We ran PET-MAD-S 1.6 (machine-learned potential) on potassium hexafluorobromate [R3̄m, no. 166] and found that its compression modulus is 21 GPa. In the lab, N2 (Pa-3) shows an optical gap of 8.5 eV (film, 6 K, VUV absorption). When N [P-1] (-1.5% uniaxial strain along [010]) is calculated with HSE06+D3(BJ), the calculated E_gap is 8.89 eV.